Formula; Symmetry; System; Functional; Remark; Result; experiment
ZnMg2I6; C2/m, monoclinic; with the lattice vectors of Mg2CdI6; rVV10; -; theoretical min. direct gap 1.984 eV; -
PdHfSi; Pnma, orthorhombic; -; r²SCAN; without LO-TO splitting; highest-frequency Γ mode without LO–TO splitting 365 cm^-1; -
LaInTe2; R3m; +1% uniaxial strain along [11-20]; r²SCAN; -; "lowest zone-centre optic mode frequency (negative when imaginary) 41.38 cm^-1; average high-frequency dielectric constant 9.441; n_avg (long-wavelength limit, mean over directions) 3.073"; -
Ti2HfSiC4; P3m1, trigonal; -; PET-OMat-S+D3(BJ) (machine-learned potential); without LO-TO splitting; highest-frequency Γ mode without LO–TO splitting 812 cm^-1; -
PbTe3; P4/mmm, tetragonal; -; PET-OMAD-S (machine-learned potential); -; ΔH_f -0.17 eV per atom; -
SnCoSi; F-43m, cubic; -; LDA; -; "average DOS within approximately ±0.4 eV of the Fermi level 0.452 states/eV per atom; mixing energy relative to CoSi2 and CoSn2 in the Fm-3m structure 169.3 meV per atom"; -
ZrTaW2Ge2; P4mm; -; LAK; -; theoretical VBM–CBM gap 0.00 eV; -
Mo2N; Pmmn; -; HSE; -; volume per atom 11.7 Å3/atom; Mo2N (I41/amd): volume 11.76 Å³/atom (diffraction)
Al5N3As2; R3m, rhombohedral; -; PET-OMat-S (machine-learned potential); -; "elastic stiffness constant C11 135.2 GPa; elastic stiffness constant C12 92.82 GPa; elastic stiffness constant C13 35.89 GPa; elastic stiffness constant C33 198.6 GPa; elastic stiffness constant C44 -17.15 GPa"; -
4H-ZnS; -; -; PET-OMat-S (machine-learned potential); -; "lattice thermal conductivity (κ_xx + κ_yy + κ_zz)/3 at room temperature 26.87 W m-1 K-1; lattice contribution to the thermal conductivity normal to the c axis at room temperature 27.79 W m-1 K-1; c-axis component of the lattice thermal conductivity tensor at room temperature 25.04 W m-1 K-1; κ_l,avg (300 K, no isotope scattering) 29.11 W m-1 K-1"; "ZnS (phase not stated): thermal conductivity 0.27 W/(cm K) (300 K, pulse method); ZnS (sphalerite, F-43m): thermal conductivity 26.6 W/(m K) (single crystal, 273 K); ZnS (wurtzite, P63mc): thermal conductivity 27 W/(m K) (in the basal plane)"
W2VSi6; C222; -; HSE; -; average DOS within approximately ±0.2 eV of the Fermi level 0.211 states/eV per atom; -
TiW4Ta2; R-3m, rhombohedral; -; GGA-PBEsol; -; lowest zone-centre optic mode frequency (negative when imaginary) 122.9 cm^-1; -
SnSi5C6; C222; -; GFN1-xTB (tight binding); -; theoretical VBM–CBM gap 1.91 eV; -
PdFe4Nb; F-43m, cubic; -; HSE; -; K_0 147 GPa; -
ZrTeS4; P2/m, monoclinic; -; r²SCAN+D3(BJ); -; "unit-cell edge length a 5.834 angstrom; lattice parameter b 3.724 angstrom; unit-cell parameter c 6.563 angstrom; calculated density 4.043 g/cc; mean nearest-neighbour (NN) spacing 2.587 angstrom; conventional unit cell angle β 90.52 deg"; -
NaAgTe; Cmme; -; r²SCAN; doubtful: it relaxed to a cell whose proportions differ from the given one's by over 8%; lowest zone-centre optic mode frequency (negative when imaginary) 39.88 cm^-1; -